ScNb (P6̄m2, no. 187), 3 + 3 superlattice by PBE => density of states within about 0.4 eV of the Fermi level 1.449 states/eV per atom
Co₂Pt₃PdNi₂ (Pmm2, no. 25) by r2SCAN => density of states within about 0.4 eV of the Fermi level 0.941 states/eV per atom, spin polarisation near the Fermi level -61.27 %, largest spin moment on one atom 2.236 μB
Ni₇Sn₂Si₂ (P3m1, no. 156), 4 + 4 superlattice by PBE => density of states within about 0.4 eV of the Fermi level 0.575 states/eV per atom
Ga₂NAs (P3m1, no. 156) by LAK => density of states within about 0.4 eV of the Fermi level 0.100 states/eV per atom
SnGePAs (Cm, no. 8) by PBE => density of states within about 0.4 eV of the Fermi level 0.267 states/eV per atom
LiCuSb (P6₃mc, no. 186) by rSCAN => density of states within about 0.4 eV of the Fermi level 0.444 states/eV per atom
PtTeSe (P3m1, no. 156) by PBEsol => density of states within about 0.4 eV of the Fermi level 0.325 states/eV per atom
molybdenum mononitride (MoN) (P6₃/mmc, no. 194) by r2SCAN => density of states within about 0.4 eV of the Fermi level 0.372 states/eV per atom
MoGeSi (I4mm) by r2SCAN => density of states within about 0.4 eV of the Fermi level 0.136 states/eV per atom
Ir₂Au₃ (Immm, no. 71) by LDA => density of states within about 0.4 eV of the Fermi level 1.146 states/eV per atom
Ag2MnCoO4 (P-3m1), 1 + 1 superlattice by PBE+U (remark: doubtful: the run may have ended in a false, metastable or unconverged electronic or spin state) => density of states within about 0.4 eV of the Fermi level 0.321 states/eV per atom, spin polarisation near the Fermi level 28.28 %, largest spin moment on one atom 3.759 μB
TaMoN₂ (P6̄m2, no. 187) by rSCAN => density of states within about 0.4 eV of the Fermi level 0.427 states/eV per atom
TiPtSi₂ (Pmn2₁, no. 31) by WC => density of states within about 0.4 eV of the Fermi level 0.404 states/eV per atom
InMnO3 (P63/mmc) by PW91 (remark: not the ground state) => density of states within about 0.4 eV of the Fermi level 0.143 states/eV per atom, spin polarisation near the Fermi level 45.80 %, largest spin moment on one atom 3.867 μB [measured: InMnO3 (hexagonal manganite, P63cm): ordered moment = 3.25 μB (for Mn, 1.5 K, neutron powder diffraction)]
WFe₂Al (Fm3̄m, no. 225) by PBE => density of states within about 0.4 eV of the Fermi level 0.689 states/eV per atom, spin polarisation near the Fermi level 69.89 %, largest spin moment on one atom 0.519 μB
MnCoCuAl (P4mm, no. 99) by r2SCAN (remark: not the ground state) => density of states within about 0.4 eV of the Fermi level 0.322 states/eV per atom, spin polarisation near the Fermi level 5.65 %, largest spin moment on one atom 3.681 μB